## bismuth sulfide chloride (Pnma, #62)
r2SCAN+rVV10 with independent particles and r2SCAN+rVV10's gap results
independent-particle electronic dielectric constant: 7.54
polarization anisotropy of the absorption onset: 0.20 eV

## W<sub>3</sub>Nb<sub>5</sub>Li<sub>5</sub>O<sub>24</sub> (P1, #1)
DFT (r2SCAN) results
remark: without LO-TO splitting
maximum zone-center phonon frequency (no LO-TO splitting): 964 1/cm

## α-molybdenum diboride (P6/mmm, #191)
time-dependent LDA results
main peak position of the TDDFT energy-loss function: 26.3 eV

## Ru<sub>3</sub>TaH (Pm-3m, #221)
DFT (PBEsol) results
Allen–Dynes logarithmic average frequency: 21.7 meV
London magnetic penetration depth of the defect-free crystal: 36 nm
clean-limit coherence length: 115 nm
relative width of the superconducting gap distribution on the Fermi surface: 67 %
λ × mean-squared phonon energy: 657 meV²

## CuYAs<sub>2</sub> (P4/nmm, #129)
r2SCAN+rVV10 results
current spin polarization (I<sub>maj</sub> − I<sub>min</sub>)/(I<sub>maj</sub> + I<sub>min</sub>): 0.0 %
√⟨v_F²⟩: 11.10 10⁵ m/s
minimum plasma energy ħω_p over all directions: 1.23 eV
bulk resistivity times mean free path, ρ<sub>0λ</sub>: 20.4 10⁻¹⁶ Ω m²
product of bulk resistivity and mean free path along the most favourable axis: 14.0 10⁻¹⁶ Ω m²
highest ρλ among the transport axes: 287.8 10⁻¹⁶ Ω m²

## strontium aluminate (I-4, #82)
DFT (r2SCAN) results
ΔH<sub>f</sub>: -3.26 eV/atom
lab value: SrAl2O4 (α, P21): formation enthalpy -2338.9 kJ/mol (298 K)

## barium sulphide (P6<sub>3</sub>/mmc, #194)
DFT (r2SCAN) results
conduction-band effective mass: 0.61 m_e

## LiZnAs (Pnma)
DFT (r2SCAN) results
atomic volume: 17.0 Å³/atom

## rock-salt mercury polonide, (111) facet
r2SCAN+rVV10 results
remark: perhaps lowered by a distortion
surface energy γ: 0.44 J/m2

## lithium gallium oxide (I4<sub>1</sub>/amd, #141)
hybrid DFT (HSE06) results
calculated min. direct gap: 5.65 eV
crystal density: 5.22 g cm⁻³
formation energy ΔE<sub>cp</sub> relative to the most competing phases: 83 meV/atom
lab value: LiGaO2 (Pna21): band gap 5.6 eV (powder, optical band gap); LiGaO2 (orthorhombic, class 2mm, Pna21): density 4.19 g/cm³

## Al<sub>4</sub>BaO<sub>7</sub> (P-31c, #163)
r2SCAN+rVV10 results
ΔH<sub>f</sub>: -3.37 eV/atom

## Hg<sub>3</sub>K<sub>2</sub>Rb (Cmcm, #63)
r2SCAN+rVV10 results
crystal density: 5.47 g cm⁻³
formation energy ΔE<sub>cp</sub> relative to the most competing phases: 15 meV/atom
E<sub>coh</sub>: 1.04 eV/atom
density of states at the Fermi level: 0.60 per eV per atom

## Ru<sub>7</sub>Ti<sub>5</sub>Sb<sub>3</sub> (R3m, #160)
DFT (r2SCAN) results
current spin polarization (I<sub>maj</sub> − I<sub>min</sub>)/(I<sub>maj</sub> + I<sub>min</sub>): -18 %
minimum plasma energy ħω_p over all directions: 0.80 eV
free-carrier plasma frequency along the direction where it is highest: 1.56 eV
bulk resistivity times mean free path, ρ<sub>0λ</sub>: 45.9 10⁻¹⁶ Ω m²
product of bulk resistivity and mean free path along the most favourable axis: 37.4 10⁻¹⁶ Ω m²
highest ρλ among the transport axes: 84.1 10⁻¹⁶ Ω m²

## In2O2ICl (Pmm2)
hybrid DFT (HSE06) results
calculated band gap: 1.83 eV

## CrBaF<sub>8</sub> (P-1, #2)
r2SCAN+rVV10 results
crystal density: 4.36 g cm⁻³
formation energy ΔE<sub>cp</sub> relative to the most competing phases: 18 meV/atom
E<sub>coh</sub>: 4.08 eV/atom

## Bi<sub>4</sub>SI<sub>2</sub> (C2/m, #12)
r2SCAN+D4 results
crystal density: 7.25 g cm⁻³
formation energy ΔE<sub>cp</sub> relative to the most competing phases: 83 meV/atom

## Zr<sub>2</sub>SiSb<sub>3</sub> (P-4m2, #115)
phonons alone in PBEsol, at 300 K results
electron mean free path at 300 K: 10.8 nm

## Ga<sub>3</sub>La<sub>4</sub> (I-43d, #220)
DFT (r2SCAN) results
crystal density: 6.13 g cm⁻³
formation energy ΔE<sub>cp</sub> relative to the most competing phases: 78 meV/atom
E<sub>coh</sub>: 4.00 eV/atom
density of states at the Fermi level: 0.86 per eV per atom

## Sn<sub>2</sub>Pt<sub>2</sub>K (P4/nmm, #129)
r2SCAN+rVV10 results
net spin moment: 0.00 μB/atom

## Bi<sub>2</sub>BaPo<sub>7</sub> (R-3m, #166)
r2SCAN+rVV10 results
net spin moment: 0.00 μB/atom

## Cu<sub>4</sub>BaRaAs<sub>4</sub> (Cmmm, #65)
DFT (r2SCAN) results
net spin moment: 0.00 μB/atom

## Al<sub>2</sub>GaY<sub>5</sub>Si<sub>7</sub> (P-6m2, #187)
DFT (PBEsol) results
Allen–Dynes logarithmic average frequency: 16.1 meV
London magnetic penetration depth of the defect-free crystal: 63 nm
clean-limit coherence length: 147 nm
relative width of the superconducting gap distribution on the Fermi surface: 59 %
λ × mean-squared phonon energy: 353 meV²

## LiBF4 (P21/m)
DFT (r2SCAN) results
ΔH<sub>f</sub>: -3.12 eV/atom
lab value: LiBF4 (orthorhombic): formation enthalpy -1876 kJ/mol (298.15 K)

## Sr3P14 (P21/c)
hybrid DFT (HSE06) results
calculated band gap: 2.45 eV